DFT results

r²SCAN run on AlN₃Sc₂ (I4/mmm), +1% biaxial strain in the (001) plane finished: V/N = 11 Å³ per atom
HSE run on K4Cu4SeS3 (Imm2), -2.4% biaxial strain in the (010) plane finished: V/N = 22 Å³ per atom
HISS run on β-molybdic oxide (P2₁/c) finished: V/N = 14 Å³ per atom [observed: MoO3 (Pnma): volume 12.69 Å³/atom (diffraction)]
HISS run on GaW (Cmcm) finished: V/N = 15 Å³ per atom
GGA-PBEsol run on SeZr (P6₃/mmc) finished: V/N = 19 Å³ per atom
PBE0 run on BiF₅ORb₂ (I4mm) finished: V/N = 21 Å³ per atom
GGA-PBEsol run on InAl3N4 (P3m1), +2% uniaxial strain along [0001] finished: V/N = 12 Å³ per atom
TM run on Li₂Pb₂Se₃ (C2/m) (remark: doubtful: the cell isn't fully relaxed) finished: V/N = 24 Å³ per atom